Calculated properties

crystal & space group & case & method & theoretical widest gap near the Fermi level [eV] & theoretical gap between filled and empty levels [eV] & expt. \\
\hline
orthorhombic SiGe & Amm2 & neutral Si on the Ge site (next to 1 Ge and 3 Si), 32-atom supercell under -1.2% (100) biaxial strain ({110} of the parent cubic lattice) & GLLB-SC & 0.670 & 0.670 & Si0.5Ge0.5 (alloy, amorphous): optical gap 1.43 eV (film, hydrogenated a-Si,Ge:H, about 50 at.% Ge, magnetron sputtered, Tauc plot) \\
rhombohedral Al$_{5}$GaN$_{6}$ & R3 & - & HSE06@PBE & 4.915 & 4.915 & - \\
Cd5ZnSSe5 & Cm & - & HSEsol & 1.419 & 1.419 & - \\
tetragonal GaN & I$\bar{4}$m2 & O incorporated on the N sublattice, -2.4% (001) epitaxial strain, dopant fraction 1/16 & DFT-PBEsol & 1.502 & 0.000 & undoped GaN (wurtzite, P63mc): band gap 3.4 eV (optical) \\
GaAlTe$_{2}$ & - & Pb incorporated on the Ga sublattice in a sheet, dopant: Pb, 12.5% & DFT (LDA) & 0.623 & 0.000 & - \\
8H-ZnS & P6$_{3}$mc & Se incorporated on the S sublattice (site 2 of 4), 1 of 24 replaced & HSE06@PBE & 3.342 & 3.342 & undoped ZnS (8H, P63mc): band gap 3.83 eV \\
rhombohedral Ge$_{3}$Si$_{5}$ & R3m & Al incorporated on the Si sublattice (site 4 of 5), 1 of 20 replaced & DFT (LDA) & 0.383 & 0.000 & - \\
tetragonal CaNa$_{2}$OF$_{2}$ & P4/mmm & La incorporated on the Ca sublattice, (001) biaxial strain ε$_{∥}$ = +1% (ordered-cell indexing), 1 of 4 sublattice sites & PBE+D3(BJ) & 1.919 & 0.000 & - \\